compound, symmetry, system, theory, volume [Å³ per atom], experiment
MoI₂Cl, #63, -, r²SCAN+rVV10, 32.7, -
ZrGa₃, #194, -, r2SCAN, 17.0, ZrGa3 (I4/mmm): volume 17.21 Å³/atom (diffraction)
Na₂ZnSiTe₄, #7, -, HSEsol, 32.2, -
Cs2NiAuO4, P-1, -, r²SCAN+U, 23.4, -
ZrCuZn, #74, -, r2SCAN, 15.9, -
Ta3WB3, Cmcm, -, PBE, 12.2, -
PdSn, #187, -, r2SCAN, 20.5, PdSn (Pnma): volume 18.74 Å³/atom (diffraction)
AlSi2P5, Pmmn, -, r2SCAN, 20.1, -
CsLuHf₂O₆, #63, -, r²SCAN+rVV10, 17.3, -
Hf₈C₇, #164, nonmagnetic calculation, r2SCAN, 13.3, -
SiF₃, #14, -, r²SCAN+rVV10, 13.9, -
Nd₃Cu₃As₄, #220, -, r²SCAN+rVV10, 19.8, -
ScAu₄Sn₄, #156, -, r2SCAN, 22.9, -
NaFe(SO₄)F, #15, -, r2SCAN, 11.8, -
FeTeI, #31, -, r²SCAN+rVV10, 33.5, -
Cs₂NaWBr₆, #225, -, r²SCAN+U, 33.8, -